DFT results

formula; symmetry; case; functional; remark; result; lab value
Zn6SnSSe6; R3m; -; r2SCAN+rVV10; -; average electron effective mass 0.15 m₀; -
Zr2TaVGe2; Immm; -; r²SCAN; -; formation enthalpy -0.75 eV per atom; -
ZrRuCo4; F-43m; +1% (001) biaxial strain; SevenNet-0 (machine-learned potential); -; V/N 12.9 Å3/atom; -
KMgPO4; P21/c; -; HSE06; -; average electron effective mass 0.51 m₀; -
khatyrkite (Al2Cu); -; -2.25% [100] uniaxial strain; LDA; -; V/N 13.9 Å3/atom; unstrained Al2Cu (I4/mcm): volume = 14.96 Å³/atom (diffraction)
Ti2IrCo; R-3m; -; HSE06; -; V/N 14.3 Å3/atom; -
Fe4Co2PdNi; P4mm; -; MACE-MPA-0 (machine-learned potential); "doubtful: it relaxed to a cell whose proportions differ from the given one's by over 8%; without LO-TO splitting"; top zone-centre optical mode 250 1/cm; -
Ba4GeBr10; I4/m; -; GAM; doubtful; m_h* (harmonic average over directions) 1.105 m₀; -
CoPd4Ni2Ag; P4mm; -; MACE-MPA-0 (machine-learned potential); -; "G_VRH 61.96 GPa; isotropic Young's modulus in the Voigt–Reuss–Hill (VRH) scheme 163.9 GPa; elastic stiffness constant C11 246.8 GPa; elastic stiffness constant C12 74.06 GPa; elastic stiffness constant C13 135.0 GPa; elastic stiffness constant C33 206.8 GPa"; -
C5H5BrClN; Pca21; at 1 GPa; HSE06+D3(BJ); -; computed smallest direct gap 4.034 eV; -
BaAgAsO4; P-42c; -; SevenNet-0+D3(BJ) (machine-learned potential); without LO-TO splitting; top zone-centre optical mode 789 1/cm; -
NbMo2SiN2; P4mm; -; PET-OMat-S (machine-learned potential); -; min. optical phonon freq. at Γ (imag. as negative) 44.96 1/cm; -
AgCrTe2; R-3m; -; PBEsol; without LO-TO splitting; top zone-centre optical mode 252 1/cm; -
MnFe5Al6; P4/mmm; -; LAK; -; max. atomic spin moment m_s 3.203 μ_B; -
Zr6GeSb2; P-62m; P-62m ordered phase, 50% dissimilar pairs; LDA; -; N(E) within ~0.4 eV of E_F 0.640 states/eV per atom; -
Pb2ZrTiO6; P4mm; -; PBEsol; without LO-TO splitting; top zone-centre optical mode 783 1/cm; -